formula  symmetry  theory  remark  volume per atom [Å^3/atom]  measured
MnGe₄S₂Se₃  R3m  DFT-r2SCAN  not the ground state  22  -
Ti3C2N  P-3m1  DFT-HSE06  -  10  -
Mg₄BaGeSi₂  P4/mmm  WC  -  23  -
SnSe2  Fdd2  MACE-MPA-0 (machine-learned potential)  -  32  SnSe2 (P-3m1): volume 25.73 Å³/atom (diffraction)